Calculated properties

According to optB88-vdW, Rb3LaBr6 (C2/m) has an average volume per atom of 42 Å3/atom.
At the DFT-PBEsol level, tetragonal LuSc₂InN₄ (P4/mmm) shows an average volume per atom of 12 Å3/atom.
At the optB86b-vdW level, trigonal Ga₃AlAs₄ (P3m1) shows an average volume per atom of 23 Å3/atom.
According to DFT-r2SCAN, orthorhombic Cu₂SnS₃ (Imm2) has an average volume per atom of 20 Å3/atom. Measurements on Cu2SnS3 (Cc) find a volume of 20.06 Å³/atom (293 K, diffraction).
According to DFT (LDA), trigonal Sc₃AsS₂ (P-3m1) has an average volume per atom of 18 Å3/atom.
According to DFT-PBEsol, monoclinic Y₂Cu₃In (Cm) has an average volume per atom of 19 Å3/atom.
At the PET-OMat-S+D3(BJ) (machine-learned potential) level, monoclinic La₂Al₂Se₃S (Cm) shows an average volume per atom of 23 Å3/atom.
At the SOGGA level, ZrPb2 (Cmcm) shows an average volume per atom of 24 Å3/atom.
At the PET-OMat-S (machine-learned potential) level, trigonal Li₃TbBi₂ (P-3m1) shows an average volume per atom of 23 Å3/atom. As measured, Li3TbBi2 (P-3m1) has a volume of 22.48 Å³/atom (200 K, diffraction).
At the DFT-HSE06 level, ScZrGe (P4/nmm) shows an average volume per atom of 21 Å3/atom.
At the DFT-PBEsol level, W3Te4 (P63/m) shows an average volume per atom of 23 Å3/atom.
At the optPBE-vdW level, B5PAs2Sb2 (Imm2) shows an average volume per atom of 15 Å3/atom.
At the HSE12 level, SnGe (P-6m2) shows an average volume per atom of 29 Å3/atom.
At the DFT-r2SCAN level, YAgSn2S4 (P2/m) (+2% uniaxial strain along [001]) shows an average volume per atom of 23 Å3/atom.
According to DFT-HSE06, TaRhCoZn (I-4m2) (at 10 GPa) has an average volume per atom of 13 Å3/atom.
According to rVV10, trigonal W₂Mo₂SSe₇ (P3m1) has an average volume per atom of 21 Å3/atom.